formula	symmetry	system	theory	remark	result	experiment
CaNb3O3	Pm-3m	(100) surface	r2SCAN	-	specific surface energy 1.13 J/m^2	-
Cu2Pb3Si2S8	C2	-	r²SCAN+rVV10	-	average volume per atom 22.6 Å3/atom	-
Mg2K3F7	I4/mmm	-	r2SCAN	-	heat of formation -3.47 eV atom⁻¹	-
H3C-Si-O-Si-OH surface dimer (ε = +1.5%)	-	-	PBE	-	ΔE(strain + steric) -0.02 eV per dimer; ionization energy (IE) 4.05 eV	-
YbCsP	P4/nmm	(001) slab	r²SCAN+rVV10	-	specific surface energy 0.18 J/m^2	-
body-centered tetragonal zinc oxide	-	-	r²SCAN+rVV10	-	average volume per atom 12.2 Å3/atom	ZnO (P63mc): volume 11.90 Å³/atom (293 K, diffraction)
SrCaHg2O4	R-3m	-	DD-r²SCANH with spin-orbit coupling	-	lowest direct band-to-band transition energy minus band gap in DD-r2SCANH 0.15 eV	-
IrNdGe3H	Cm	-	r2SCAN	4f moments left out	magnetic moment 0.00 μB per atom	-